Simulation summary

formula  symmetry  case  theory  remark  result  observed
Al3NP2  P-4m2  -  HSE06  -  calculated largest energy gap near the Fermi level 1.135 eV; calculated energy gap between occupied and unoccupied states 1.135 eV  -
geikielite (MgTiO3)  R-3  Cu substituting for Ti, 1 in 14  HSE06  -  calculated largest energy gap near the Fermi level 2.238 eV; calculated energy gap between occupied and unoccupied states 1.114 eV; total magnetic moment per cell 1 μB; largest atomic spin magnetic moment 0.505 μB  undoped MgTiO3 (geikielite, R-3): band gap = 3.7 eV
InAs  -  point defect Nb_{In}, x_Nb = 6.25%  SOGGA11  -  calculated largest energy gap near the Fermi level 0.375 eV; calculated energy gap between occupied and unoccupied states 0.000 eV  undoped InAs (sphalerite, F-43m): band gap = 0.36 eV (at Γ)
ZnHgCdSe3  P1  -  HSE06  -  calculated largest energy gap near the Fermi level 1.067 eV; calculated energy gap between occupied and unoccupied states 1.067 eV  -
V2Zn3O8  Cmce  point defect Re_{V}, 1 out of 4  r2SCAN  -  calculated largest energy gap near the Fermi level 2.188 eV; calculated energy gap between occupied and unoccupied states 0.721 eV  undoped V2Zn3O8 (Cmce): band gap = 2.96 eV (powder, UV-vis absorption edge with integrating sphere)
Pb6STe5  P-1  -  WC  -  calculated largest energy gap near the Fermi level 0.612 eV; calculated energy gap between occupied and unoccupied states 0.612 eV  -
Ag4SiO4  P4_2/n  -  PBEsol  -  calculated largest energy gap near the Fermi level 0.695 eV; calculated energy gap between occupied and unoccupied states 0.695 eV  -
MgGeAs2  I-42d  Ru substituting for Ge, 1 in 8  optB86b-vdW  -  calculated largest energy gap near the Fermi level 0.357 eV; calculated energy gap between occupied and unoccupied states 0.357 eV  -
Zn2KBO3Br2  R32  -  vdW-DF2  -  calculated largest energy gap near the Fermi level 3.530 eV; calculated energy gap between occupied and unoccupied states 3.530 eV  optical gap = 5.93 eV (UV absorption)
C40 CrSi2  P6_222  point defect Pb_{Si}, 1 out of 18  r2SCAN+rVV10  -  calculated largest energy gap near the Fermi level 0.440 eV; calculated energy gap between occupied and unoccupied states 0.440 eV  undoped CrSi2 (P6222): band gap = 0.3 eV (approximate value)
Ge2Bi2Te5  R3m  Sb substituting for Bi (site 2 of 2), 1 in 8  HSE06  -  calculated largest energy gap near the Fermi level 0.429 eV; calculated energy gap between occupied and unoccupied states 0.429 eV  -
scheelite ZrGeO4  -  point defect Ni_{Zr}, 1 out of 4  CAM-B3LYP  doubtful  calculated largest energy gap near the Fermi level 4.809 eV  -
VNbO4  Pmma  Hf substituting for Nb, 1 in 4  PBE0  doubtful  calculated largest energy gap near the Fermi level 2.749 eV  -
Pt2AgS4  P2/m  As substituting for S (next to 2 Ag and 2 Pt), 1 in 16  HSE06  -  calculated largest energy gap near the Fermi level 0.686 eV; calculated energy gap between occupied and unoccupied states 0.686 eV; total magnetic moment per cell 1 μB; largest atomic spin magnetic moment 0.365 μB  -
MnBaP2S8  P-3  -  r2SCAN+rVV10  -  calculated largest energy gap near the Fermi level 0.465 eV; calculated energy gap between occupied and unoccupied states 0.465 eV  -
AlIn2PAs2  I-4m2  neutral point defect As_{P}, simulation box of 30 atoms  HSE06  -  calculated largest energy gap near the Fermi level 1.394 eV; calculated energy gap between occupied and unoccupied states 1.394 eV  -
β-Mo2ZrO8  -  point defect W_{Mo}, 1 out of 8  PBEsol  doubtful: the cell isn't fully relaxed  calculated largest energy gap near the Fermi level 2.976 eV; calculated energy gap between occupied and unoccupied states 2.976 eV  -
PdSO4  C2/c  vanadium-on-S substitution, 1 out of 8  PBEsol  -  calculated largest energy gap near the Fermi level 1.068 eV; calculated energy gap between occupied and unoccupied states 0.000 eV  -
LiGeSe2  P-1  point defect Al_{Ge} (site 3 of 3), 1 out of 6  optB88-vdW  -  calculated largest energy gap near the Fermi level 1.303 eV; calculated energy gap between occupied and unoccupied states 0.000 eV  undoped LiGeSe2 (P-1): band gap = 2.08 eV (UV-visible-NIR diffuse reflectance)
X2-Sc2SiO5  C2/c  neutral point defect He_{i}, simulation box of 32 atoms  PBEsol  -  calculated largest energy gap near the Fermi level 4.510 eV; calculated energy gap between occupied and unoccupied states 4.510 eV  -
SnCa2O4  Imma  vanadium-on-Sn substitution, 1 out of 4  LDA  doubtful  calculated largest energy gap near the Fermi level 1.493 eV  undoped SnCa2O4 (Pbam): band gap = 5.05 eV
LiNbO3-type TaLiO3  -  point defect Sc_{Li}, 1 out of 8  LDA  -  calculated largest energy gap near the Fermi level 3.421 eV; calculated energy gap between occupied and unoccupied states 0.000 eV  undoped TaLiO3 (R3c): band gap = 4.7 eV
Zn4Cd3S4Se3  R3m  neutral point defect Zn_{Cd} (site 2 of 3), simulation box of 42 atoms  revM11  -  calculated largest energy gap near the Fermi level 6.764 eV; calculated energy gap between occupied and unoccupied states 6.764 eV  -
Ge2Si7C  Imm2  point defect B_{C}, 1 out of 5  HSE06  -  calculated largest energy gap near the Fermi level 0.402 eV; calculated energy gap between occupied and unoccupied states 0.000 eV  -
CuC3NH4I  -  neutral H vacancy (site 4 of 4) in a sheet, 40-atom cell  PBEsol  doubtful  calculated largest energy gap near the Fermi level 0.946 eV  -
RbZn4P3  R-3m  C substituting for P (4-fold site), 1 in 12  HSE06  -  calculated largest energy gap near the Fermi level 1.067 eV; calculated energy gap between occupied and unoccupied states 0.000 eV  -
ordered In0.25Al0.75As  P-4m2  -  r2SCAN+D3(BJ)-ATM  -  calculated largest energy gap near the Fermi level 1.486 eV; calculated energy gap between occupied and unoccupied states 1.486 eV  -
Hg2PdRb2Cl8  C2/m  point defect S_{Cl} (1-fold site), 1 out of 16  RS-DDH  -  calculated largest energy gap near the Fermi level 3.460 eV; calculated energy gap between occupied and unoccupied states 3.460 eV; total magnetic moment per cell 1 μB; largest atomic spin magnetic moment 0.367 μB  -
epsilon-InSe  -  -  DD-RSH-CAM  -  calculated largest energy gap near the Fermi level 1.415 eV; calculated energy gap between occupied and unoccupied states 1.415 eV  band gap = 1.31 eV (4 K, near-band-edge photoluminescence peak)
hexagonal WO3  P6/mmm  Si substituting for O (site 1 of 2), 11.1% Si  HSE06  -  calculated largest energy gap near the Fermi level 0.672 eV; calculated energy gap between occupied and unoccupied states 0.000 eV  WO3 (hexagonal, P6/mmm): optical gap = 3.17 eV (nanostructure, hydrothermal nanosheet film grown with 20% ethanol, UV-Vis Tauc plot)
Na3BrI2  Immm  neutral I-on-Br antisite, 30-atom cell  M11  -  calculated largest energy gap near the Fermi level 9.437 eV; calculated energy gap between occupied and unoccupied states 9.437 eV  -
SnZrSe2S2  P-4  neutral point defect V_{Sn} (next to 4 S), simulation box of 24 atoms  PBE0@PBE  -  calculated largest energy gap near the Fermi level 2.296 eV; calculated energy gap between occupied and unoccupied states 2.296 eV  -